DD-RSH-CAM run on krypton (Kr) [R-3m] finished: calculated band-gap energy = 12.58 eV [experimental value: Kr (solid): band gap 11.6 eV (direct)]
HSE06 run on BeMg3S4 [P-43m] finished: calculated band-gap energy = 4.65 eV
HSE06 run on RbLiGeF6 [P312] finished: calculated band-gap energy = 8.67 eV
PBEsol run on Na2SrBe2F8 [R-3m] finished: calculated band-gap energy = 7.02 eV
PBEsol run on Ga3PAsSb [P3m1], P3m1 order with 33% unlike pairs finished: calculated band-gap energy = 0.00 eV
PBEsol run on LuPdAl [Pnma], +3% uniaxial strain parallel to [001] finished: calculated band-gap energy = 0.00 eV
PBEsol+SOC run on Ce2AgAuSn2 [P3m1], in the Ce2AgAuGe2 lattice finished: calculated band-gap energy = 0.00 eV
HSE06 run on TaWNiAl [F-43m] finished: calculated band-gap energy = 0.00 eV
rev-vdW-DF2 run on 1T-tantalum disulfide [P-3m1], -0.75% uniaxial strain parallel to [11-20] finished: calculated band-gap energy = 0.00 eV
SCAN run on MgCu2O3 [Pmmn], +4.5% shear strain between [100] and [001] finished: calculated band-gap energy = 0.00 eV [experimental value: unstrained MgCu2O3 (Pmmn): band gap 1.0 eV]
GW (G₀W₀@r2SCAN) run on InSb3S3Te3 [Pm] finished: calculated band-gap energy = 0.40 eV
optB88-vdW run on In3GaAs2Sb2 [Pmm2], +1.5% biaxial strain in the (001) plane finished: calculated band-gap energy = 0.00 eV
optPBE-vdW run on ZrMoSi [Pnma] finished: calculated band-gap energy = 0.00 eV
evGW0@r2SCAN run on ordered GeSe0.5Te0.5, 2D slab, -1.5% uniaxial strain along the shortest lattice vector finished: calculated band-gap energy = 0.94 eV
PBEsol run on hexagonal lanthanum oxide [P-3m1], -1% equibiaxial strain in (11-20) finished: calculated band-gap energy = 3.74 eV [experimental value: unstrained La2O3 (P-3m1): band gap 5.9 eV]
HSEsol run on TiPt2Al [Fm-3m] finished: calculated band-gap energy = 0.00 eV
PBEsol+DMFT run on HfSn2TiS8 [C2/m] finished: calculated band-gap energy = 0.50 eV
HSEsol run on TaNTe [P4/nmm], in the UNTe lattice finished: calculated band-gap energy = 0.00 eV
GFN1-xTB (tight binding) run on SnGeSi4N8 [Pm] finished: calculated band-gap energy = 1.82 eV
r2SCAN run on MnFeCo3Ni3 [Cccm], +1% biaxial strain in the (001) plane finished: calculated band-gap energy = 0.00 eV
HSE12 run on La2CoAlO6 [R-3] finished: calculated band-gap energy = 4.78 eV
HSE06 run on AuRhGeS4 [Imma], -2.25% biaxial (100) strain at constant perpendicular cell length finished: calculated band-gap energy = 1.42 eV
HSE06+D3 run on tetragonal bismuth oxybromide, -4.5% biaxial (001) strain at constant perpendicular cell length finished: calculated band-gap energy = 3.48 eV [experimental value: unstrained BiOBr (tetragonal matlockite, P4/nmm): optical gap 2.64 eV]
rVV10 run on C2H4N2O2 [P21/c] finished: calculated band-gap energy = 3.42 eV
PBEsol run on Fe4Pt3Ni2 [C2/m] finished: calculated band-gap energy = 0.00 eV
HSE06 run on BaCa2Zn11 [Immm], strained +3.38% in shear between [001] and [100] finished: calculated band-gap energy = 0.00 eV
N12-SX run on Bi2SSeTe [Pm] finished: calculated band-gap energy = 0.87 eV
r2SCAN run on ZrGeSi2O8 [Pm] finished: calculated band-gap energy = 2.05 eV
optB88-vdW run on Ag3AuSb4Te4 [P1], Cm order finished: calculated band-gap energy = 0.00 eV
GW (G₀W₀@PBE) run on BYNO (Ba2YNbO6) [Fm-3m], +1% uniaxial strain parallel to [111] finished: calculated band-gap energy = 4.44 eV [experimental value: unstrained Ba2YNbO6 (Fm-3m): band gap 3.8 eV (powder, diffuse reflectance)]
WC run on YCuO3 [Pm-3m] finished: calculated band-gap energy = 0.00 eV
TASK run on Hg4Se2STe [I-42m] finished: calculated band-gap energy = 0.00 eV